DFT results

Crystal, Space group, System, Theory, Remark, Result, lab value
NbMo2ReS8, P3m1, -, DFT (PBE), -, N(E) within ~0.4 eV of EF 0.379 states/eV per atom; near-EF spin polarization 4.99 %; max. atomic spin moment ms 0.186 μB, -
MgSc7, P-6m2, +1.2% biaxial strain parallel to (0001), DFT (PBEsol), -, N(E) within ~0.2 eV of EF 1.882 states/eV per atom, -
sodium lanthanum titanate, Pmm2, under 5 GPa pressure, DFT-LDA, doubtful, electron band mass 0.57 m0, -
ordered Ga0.5Al0.5P, R3m, +3% biaxial strain parallel to (11-20), DFT (PBE), -, mean atomic volume 21.8 A^3/atom, -
RbGaSiO4, P6_3, -, MACE-MPA-0 (machine-learned potential), -, mean atomic volume 16.2 A^3/atom, -
Ti5AlSiC3, R3m, -, DFT (PBEsol), -, crystal density 4.389 g/cm^3; mean distance to the closest neighbouring atom 2.225 Å; lattice constant a 3.041 Å; c-axis lattice parameter 46.82 Å; average first-shell bond length around the Ti site 2.111 Å, -
ordered In0.25Ga0.125Al0.625N, P3m1, -1.6% biaxial strain parallel to (0001), PET-MAD-S 1.6 (machine-learned potential), -, strain-induced change in total energy 7.477 meV/atom; direction-averaged in-plane stress σip (positive for tension) -6.499 GPa, -
Sc4Al3N7, R-3m, -1% biaxial strain parallel to (0001), MACE-MPA-0+D3(BJ) (machine-learned potential), -, mean atomic volume 9.8 A^3/atom, -
ordered In0.25Ga0.5Al0.25As, Pm, "ε = +2.4% along [010], all other strain components zero", DFT (PBEsol), -, "strain-induced change in total energy 4.874 meV/atom; σ (uniaxial, tension positive) 2.748 GPa", -
Si5C4Ge, Cm, +6.75% shear strain between [100] and [010], GFN1-xTB (tight binding), doubtful: the gap is so narrow that the bands may be crossed or inverted, calculated Eg (direct) 0.078 eV, -
Li2GeTeO6, R3, +2% biaxial strain parallel to (0001), HSEsol, -, calculated Eg (direct) 2.988 eV, "unstrained Li2GeTeO6 (R3): band gap 4.65 eV (powder, diffuse reflectance)"
GaAlNAs, R3m, "ε = +1% along [0001], all other strain components zero", DFT (PBE), -, "N(E) within ~0.2 eV of EF 0.164 states/eV per atom; mean Fermi speed 4.873 10⁵ m/s; strain-induced change in total energy 1.085 meV/atom; σ (uniaxial, tension positive) 2.086 GPa", -
Ba2V3O9, P2_1, -, PBE+U, -, "calculated gap between occupied and unoccupied bands at the sampled k-points (may overestimate the band gap, reported as 0 below 0.1 eV) 1.49 eV", -
AlB2-type erbium disilicide, -, -, r2SCAN+D4, doubtful, N(E) within ~0.2 eV of EF 1.277 states/eV per atom; mean Fermi speed 3.035 10⁵ m/s, -
CoPd5I2, -, two-dimensional structure, HSE06 hybrid DFT, -, max. atomic spin moment ms 2.611 μB, -
silicon(IV) oxide, Pna2_1, "+3% biaxial strain in (001), no Poisson relaxation", non-SCC DFTB (tight binding), -, strain-induced change in total energy 4.473 meV/atom; direction-averaged in-plane stress σip (positive for tension) 1.716 GPa, -
ordered Sn0.25Ge0.75O2, Cmmm, -, DFT (PBE), -, mean atomic volume 10.5 A^3/atom, -
VCl2, C2/m, "-3% biaxial strain in the (001) plane, other dimensions held", DFT-LDA, doubtful, hole conductivity effective mass (directional harmonic mean) 6.793 m0, -
silver plumbite, C2/c, "-4.5% biaxial strain in (001), no Poisson relaxation", CHGNet 0.3.0 (machine-learned potential), -, strain-induced change in total energy 20.13 meV/atom; direction-averaged in-plane stress σip (positive for tension) -4.372 GPa, -
TiW3Si8, Immm, -, PET-OMat-S (machine-learned potential), -, bulk elastic modulus 195 GPa, -
Ba2TiZrO6, Fm-3m, -, MACE-MPA-0+D3(BJ) (machine-learned potential), -, E_f -3.39 eV atom⁻¹, -
MgCo6Ge6, P6/mmm, -, DFT (PBEsol), -, mean atomic volume 12.7 A^3/atom, volume 13.27 Å³/atom (diffraction)
Cr2F3Cl3, -, "two-dimensional structure, εyy = +2.4%, other strain components zero, y in-plane and ⊥ shortest lattice vector", DFT (PBE), -, max. atomic spin moment ms 3.052 μB, -
Rb3TaO8, I-42m, -, DFT-LDA, -, lattice constant a 6.921 Å; c-axis lattice parameter 7.645 Å; crystal density 5.127 g/cm^3; mean distance to the closest neighbouring atom 1.834 Å; smallest first-neighbour distance of rubidium 2.713 Å; longest Rb bond length in the first coordination shell 3.229 Å, "a = 7.062 Å (single crystal, 293 K, single-crystal X-ray diffraction)"